Computed values

Ba3MgTa2O9 [P-3m1] was studied in RPBE, where its mean atomic volume equals 14 A^3/atom. In the lab, Ba3MgTa2O9 (P-3m1) shows a volume of 13.65 Å³/atom (diffraction).
enargite-type copper(I) tetrathiophosphate was studied in revPBE, where its mean atomic volume equals 18 A^3/atom. When it is measured, the volume is 17.52 Å³/atom (diffraction).
K3SmGa3B12S12I [P6322] was studied in r2SCAN+D3, where its mean atomic volume equals 21 A^3/atom. As measured, it has a volume of 21.05 Å³/atom (293 K, diffraction).
aluminium triiodide [P21/c] was studied in vdW-DF-cx, where its mean atomic volume equals 40 A^3/atom. In experiments on AlI3 (P21/c), the volume is 41.17 Å³/atom (diffraction).
Within DFT-r2SCAN, Mn3Ta2O8 [I41/a] is found to have a mean atomic volume of 12 A^3/atom. Experimentally, Mn3Ta2O8 (I41/a) has a volume of 11.81 Å³/atom (100 K, diffraction).
α-lithium iridate was studied in HSEsol, where its mean atomic volume equals 9 A^3/atom.
Within r2SCAN+D3, rhombohedral lanthanum aluminium oxide [R-3c] is found to have a mean atomic volume of 11 A^3/atom. In experiments on it, the volume is 11.05 Å³/atom (diffraction).
rhombohedral bismuth(III) iodide was studied in DFT-PBEsol, where its mean atomic volume equals 43 A^3/atom. As measured, it has a volume of 42.23 Å³/atom (diffraction).